Calculated properties

crystal  space group  case  expt.  method  remark  result
Ba5PtTl2  #69  -  -  r²SCAN  -  density 6.50 g/cm³; energy above competing phases 33 meV/atom; cohesive energy 3.02 eV/atom; states at Fermi level 0.96 per eV per atom
AgS3Ta  #63  -  -  r2SCANh  -  energy of formation -0.8 eV per atom
CsI  P63/mmc  -  CsI (Pm-3m): volume = 47.62 Å³/atom (diffraction)  r²SCAN  -  volume 74 Å³ per atom
AlCu4F15K4  #6  -  -  r²SCAN  -  volume 13 Å³ per atom
MnV2O6  C2/c  -  MnV2O6 (C2/m): band gap = 1.31 eV (powder, diffuse reflectance)  r2SCAN+U  -  computed band gap 1.8 eV
CsF6Os  #216  -  -  r²SCAN  -  largest atomic moment 1.41 μB; magnetisation 0.18 T; lead of parallel spins over the best other order 0.0 meV per magnetic atom
Co2Ni2O5Zn  #139  -  -  r2SCAN+U  -  energy of formation -1.3 eV per atom
RbClO3  R3m  -  density = 3.19 g/cm³ (given as specific gravity)  HSE06  -  computed least direct gap 7.16 eV; density 2.99 g/cm³; energy above competing phases 150 meV/atom
C3Hf2N2Ta3  #139  -  -  r²SCAN  -  shear modulus 199 GPa
Fe6Ge2ScSn2  #166  -  -  r²SCAN  -  net moment 0.0 μB per atom
Lu3TlC  Pm-3m  -  -  r²SCAN  -  volume 21 Å³ per atom
Ho3Ru7B2  R-3m  -  -  PBE  -  energy of formation -0.3 eV per atom
La2O7Th2  #115  -  -  HSE06  -  computed band gap 4.2 eV
double perovskite Ba2BiEuO6  #12  -  -  PBEsol  -  energy to lift an f electron into the empty bands, in the Hubbard-I limit 6.3 eV
TlYI4  C2/c  -  -  r²SCAN  -  net moment 0.0 μB per atom
Ag2Cl5Pd  #2  -  -  HSE06  -  computed band gap 0.8 eV
IMn2Sb  #99  -  -  r2SCAN+rVV10  -  energy of formation -0.2 eV per atom
HfO6Sr2Zr  #14  NSP calculation  -  r²SCAN  -  energy of formation -3.6 eV per atom
CdCl6Pt  #146  -  -  r2SCAN+rVV10  -  density 4.38 g/cm³; cohesive energy 2.90 eV/atom
LiNi2MnO4  P1  -  -  PBE+U  -  energy of formation -1.6 eV per atom
Br2Cl4Cs3Gd  #15  -  -  PBE  -  largest atomic moment 6.88 μB; magnetisation 0.17 T; lead of parallel spins over the best other order 0.0 meV per magnetic atom
CsWCl6  C2/c  -  -  r2SCAN+U  the magnetic order is undecided  largest atomic moment 0.64 μB; magnetisation 0.05 T; lead of parallel spins over the best other order 0.0 meV per magnetic atom
BiLi2Rb  #59  -  -  r2SCAN+rVV10  -  density 4.18 g/cm³; energy above competing phases -20 meV/atom; cohesive energy 2.25 eV/atom
InLiPtTi  #216  -  -  r²SCAN  -  net moment 0.0 μB per atom
Na2ZnTiO4  P2/c  -  -  DD-r2SCANH with spin-orbit coupling  -  excess of the least direct gap over the band gap by DD-r2SCANH 0.04 eV
BrLi2NbSe2  #166  -  -  HSE06+D3  -  volume 17 Å³ per atom
BaPd2Zn3  #191  -  -  r²SCAN  -  energy of formation -0.5 eV per atom
O2V  #162  -  O2V (monoclinic M1, P21/c): band gap = 0.6 eV  r²SCAN  -  computed band gap 0.0 eV
BaCuLaO5Tl  #5  -  -  r²SCAN  -  density 7.70 g/cm³; cohesive energy 5.00 eV/atom
Gd3GaO6  Cmc21  -  -  HSE06  -  computed least direct gap 5.46 eV; density 7.63 g/cm³
CuAl2O4  Fd-3m  -  density = 4.6 g/cm³ (spinel, X-ray density)  r²SCAN  -  density 4.57 g/cm³; energy above competing phases 70 meV/atom; cohesive energy 5.72 eV/atom; states at Fermi level 0.07 per eV per atom
Hf2S6Sn  #162  -  -  PBE  -  energy of formation -1.1 eV per atom